Computed values

formula; space group; system; experimental value; functional; formation energy per atom [eV/atom]
orthorhombic LaNi; Cmcm, orthorhombic; -; formation enthalpy = -49.6 kJ/mol (298 K, high temperature calorimetry); PET-OMATPES (a learned potential that was trained on r2SCAN), at its own relaxed structure and not DFT's; -0.28
Ba3GeS5; Pnma; -; -; r2SCAN-L; -1.81
half-Heusler hafnium nickel tin; -; -; -; HSE06, corrected for spin-orbit coupling; -0.72
MnP-type iridium monosilicide; -; -; formation enthalpy = -0.694 eV/atom (298 K); DFT-r2SCAN; -0.73
HgF2; Fm-3m; -; formation enthalpy = -405 kJ/mol (298 K); DFT-HSE06; -1.49
monoclinic NbSe₃ (niobium triselenide); P2₁/m, monoclinic; -; -; LAK; -0.70
NaBrO3; P213; -; formation enthalpy = -342.7 kJ/mol (single crystal); RPBE; -0.47
cuprostibite (dicopper antimonide); -; at the r2SCAN geometry; formation enthalpy = -12 kJ/mol (thermochemical compilation); RPA; -0.04
rock-salt VO; Fm-3m; -; formation enthalpy = -431.8 kJ/mol (face-centred cubic, 298 K); PBE+D3; -1.67
CrF3; R-3c; -; formation enthalpy = -277 kcal/mol (298 K); OFR2; -2.75
columbite-type nickel niobate; -; -; -; r2SCAN+U; -2.65
orthorhombic InI (indium(I) iodide); Cmcm, orthorhombic; -; formation enthalpy = -116.4 kJ/mol (298 K); r2SCANh; -0.56
cubic LaTi₂Al₂₀; Fd-3m, cubic; -; -; optB86b-vdW; -0.26
tetragonal La₅Si₃; I4/mcm, tetragonal; -; -; rev-vdW-DF2; -0.62
tetragonal LiLuF₄ (lithium lutetium fluoride); I4₁/a, tetragonal; -; -; HSEsol; -3.92
NaCl-type rubidium iodide; -; -; formation enthalpy = -330.6 kJ/mol (298 K, thermochemical tables); rVV10; -1.52
cubic Ni₂SiO₄ (nickel orthosilicate); Fd-3m, cubic; -; formation enthalpy = -328 kcal/mol, or -2.03 eV/atom (spinel, 298 K); DFT (LDA); -1.74
monoclinic Na₂B₈O₁₃ (disodium octaborate); P2₁/c, monoclinic; -; formation enthalpy = -5902.8 kJ/mol (298 K); DFT-PBE; -2.40
orthorhombic Ga₂SnGeS₆; Fdd2, orthorhombic; -; -; r2SCAN0; -0.62
LiAlSi2O6; C2/c; -; formation enthalpy = -730.1 kcal/mol (α spodumene, 298 K); vdW-DF3-opt2; -2.96
monoclinic InSb₂S₄Cl; C2/m, monoclinic; -; -; optB86b-vdW; -0.56
CsCl-type thallium bromide; -; -; formation enthalpy = -173.2 kJ/mol (298.15 K); BEEF-vdW; -0.92
orthorhombic chrome carbide; -; -; formation enthalpy = -85.4 kJ/mol (298 K); DFT-PBE; -0.11
monoclinic Sn₂P₂Se₆ (tin selenohypodiphosphate); P2₁/c, monoclinic; -; -; DFT-PBEsol; -0.25